## hexagonal GaInO3 (No. 194)
HSE06 results
volume: 11.5 Å³/atom
lab value: volume 11.42 Å³/atom (diffraction)

## Ir5Hf2Si3 (No. 36)
r2SCAN results
volume: 15.0 Å³/atom

## Mo2VO6 (No. 136)
r²SCAN+U+rVV10 results
volume: 10.9 Å³/atom

## LaTlI (No. 166)
HSE06+D3 results
volume: 35.0 Å³/atom

## Ga2Ag2TeS3 (No. 5)
r²SCAN+rVV10 results
volume: 23.2 Å³/atom

## Pt3CeB (No. 99)
r2SCAN results
volume: 16.4 Å³/atom

## CuV5O12 (C2)
r²SCAN+U results
volume: 13.2 Å³/atom

## Ga2FeSe4 (No. 111)
r2SCAN results
volume: 24.2 Å³/atom